Q: What does LDA give for AlInN2 (space group P-4m2)?
A: The volume per atom is 12.4 Å³/atom.

Task: estimate the optB88-vdW result for Ir3V (space group Pm-3m).
Answer: volume per atom 14.2 Å³/atom
In the lab, Ir3V (Pm-3m) shows a volume of 13.83 Å³/atom (diffraction).

Task: estimate the r2SCAN result for BaSn2 (space group P-3m1).
Answer: volume per atom 35.9 Å³/atom
In the lab, it shows a volume of 34.65 Å³/atom (293 K, diffraction).

Q: What does r2SCAN+D3(BJ)-ATM give for O6PtSrW (space group P312)?
A: The volume per atom is 14.0 Å³/atom.

Q: What does PBEsol give for MnP-type PtSi (biaxially strained by -1.5% in the (100) plane)?
A: The volume per atom is 14.7 Å³/atom.
In experiments on unstrained PtSi (Pnma), the volume is 14.79 Å³/atom (diffraction).

Q: What does PBEsol give for Lu2Mg (space group P63/mmc)?
A: The volume per atom is 26.1 Å³/atom.

Task: estimate the PBEsol result for HfZn3Zr2 (space group P4/mmm).
Answer: volume per atom 17.7 Å³/atom

Q: What does r2SCAN give for CsHF (space group C2/m)?
A: The volume per atom is 23.6 Å³/atom.

Task: estimate the SevenNet-l3i5 (machine-learned potential) result for A15 Nb3Te.
Answer: volume per atom 18.6 Å³/atom

Task: estimate the HSEsol result for CoNi5 (space group Cmmm).
Answer: volume per atom 10.6 Å³/atom

Q: What does PBEsol give for CaFeOS (space group Cmc21)?
A: The volume per atom is 15.8 Å³/atom.
In the lab, CaFeOS (P63mc) shows a volume of 17.29 Å³/atom (293 K, diffraction).

Task: estimate the r2SCAN result for AsBaMn2Sb (space group I4mm) (remark: not the ground state; doubtful: it relaxed to a cell whose proportions differ from the given one's by over 8%).
Answer: volume per atom 26.4 Å³/atom